| crystal | symmetry | case | theory | remark | result | experiment |
|---|---|---|---|---|---|---|
| zinc-blende AlP | F-43m | - | DFT-PBEsol | - | static dielectric constant 10.5 | static permittivity = 9.8 (compilation) |
| monoclinic B$_{2}$NP | Cm, No. 8 | ε_[001] = -1.2%, uniaxial | r²SCAN+rVV10 | - | mean atomic volume 9.6 Å³ per atom | - |
| MgGeO2 | C2/m | - | rev-vdW-DF2 | - | ρ$_{calc}$ 4.388 g/cc; mean nearest-neighbour (NN) spacing 2.043 Å; lattice parameter along the a axis 4.325 Å; length of lattice vector b 4.233 Å; unit-cell edge length c 10.66 Å; conventional unit-cell parameter β 91.89 degrees | - |
| monoclinic Ga$_{4}$AlPAs$_{4}$ | Cm, No. 8 | under biaxial strain of +2.25% in the (001) plane | PET-OMat-S+D3(BJ) (machine-learned potential) | - | elastic strain energy 9.035 meV atom⁻¹; mean in-plane stress σ$_{∥}$ (positive = tensile) 2.792 GPa | - |
| monoclinic HfSiN$_{2}$O | Cc, No. 9 | cell parameters taken from GeSiN$_{2}$O | DFT (LDA) | - | mean nearest-neighbour (NN) spacing 1.703 Å; average Hf-site bond length (4 nearest neighbors) 1.994 Å | - |
| LuTaS2Se2 | - | sheet | RPBE | doubtful | E$_{vac}$ − E$_{VBM}$ 5.63 eV | - |
| rhombohedral Ga$_{5}$AlN$_{6}$ | R3, No. 146 | - | MACE-MPA-0 (machine-learned potential) | - | lowest Γ-point phonon frequency excluding acoustic modes (imaginary reported as negative) 141.3 cm-1 | - |
| rhombohedral sodium tantalum oxide | R3c, No. 161 | - | DFT-HSE06 | - | calculated lowest direct bandgap 4.165 eV | NaTaO3 (perovskite, Pnma): band gap = 4.0 eV (approximate) |
| tetragonal WMoO$_{6}$ | P4mm, No. 99 | under biaxial strain of +2% in the (001) plane | DFT-PBE | - | elastic strain energy 13.63 meV atom⁻¹; mean in-plane stress σ$_{∥}$ (positive = tensile) 7.807 GPa | - |
| tetragonal SrZrN$_{2}$ | P4/nmm, No. 129 | pressurized to 20 GPa | DFT-PBEsol | doubtful | electron effective mass m* 0.25 m_e | - |
| zinc-blende ZnS | F-43m | - | DFT (LDA) | - | electron effective mass m* 0.17 m_e | electron mass = 0.34 m_e (zincblende, average mass at zone centre) |
| tetragonal MgPbO$_{2}$ | P4/nmm, No. 129 | - | r²SCAN+rVV10 | - | calculated E$_{g}$ 2.27 eV | - |
| tetragonal LMP | P-42$_{1}$m, No. 113 | - | LAK | not the ground state | net spin moment 0.71 μB/atom | - |
| orthorhombic Fe$_{4}$O$_{3}$F$_{5}$ | Amm2, No. 38 | ε_[010] = -0.75%, uniaxial | DFT-PBE | - | largest F–ligand distance in the first coordination shell 2.167 Å; average transverse strain 0.162 % | - |
| tetragonal Eu$_{2}$Ni$_{2}$Sn | P4/mbm, No. 127 | - | PBE+U | - | lattice parameter along the a axis 7.106 Å; unit-cell edge length c 4.449 Å | - |
| GeSi7 | R3 | -0.5% biaxial strain in the (0001) plane | DFT-r2SCAN | doubtful | density of states N(E) averaged over approximately E$_{F}$ ± 0.2 eV 0.078 states/eV per atom | - |
| rhombohedral InGaSSe | R3m, No. 160 | - | r²SCAN+rVV10 | - | calculated lowest direct bandgap 1.273 eV | - |
| monoclinic InPS$_{2}$Te$_{2}$ | C2, No. 5 | under biaxial strain of -1% in the (001) plane | PBE+D3(BJ) | doubtful: the gap is so narrow that the bands may be inverted | electron effective mass m* 0.37 m_e | - |
| BiAsN$_{2}$F$_{2}$ | - | sheet | DFT-PBEsol | - | electron affinity 3.61 eV | - |
| orthorhombic PZT 50/50 | Pmm2, No. 25 | - | DFT-PBEsol | doubtful | electron effective mass m* 1.00 m_e | - |
| trigonal Zr$_{3}$S$_{2}$Se$_{4}$ | P-3m1, No. 164 | cell parameters taken from Sn$_{3}$S$_{2}$Se$_{4}$ | DFT (LDA) | - | calculated lowest direct bandgap 0.667 eV | - |
| tetragonal hafnium titanate | P-4m2, No. 115 | pressurized to 12 GPa | DFT-r2SCAN | doubtful | electron effective mass m* 1.11 m_e | - |
| orthorhombic SbNbSe$_{4}$ | Cmmm, No. 65 | - | PET-MAD-S 1.6 (machine-learned potential) | - | lowest Γ-point phonon frequency excluding acoustic modes (imaginary reported as negative) -117.1 cm-1 | - |
| orthorhombic Cu$_{2}$AlSb | Pmn2$_{1}$, No. 31 | +3% uniaxial deformation along [001], cell otherwise fixed | DFT-PBE | - | density of states N(E) averaged over approximately E$_{F}$ ± 0.2 eV 0.338 states/eV per atom; elastic strain energy 6.929 meV atom⁻¹; longitudinal stress in uniaxial tension (+) or compression (−) 4.271 GPa | - |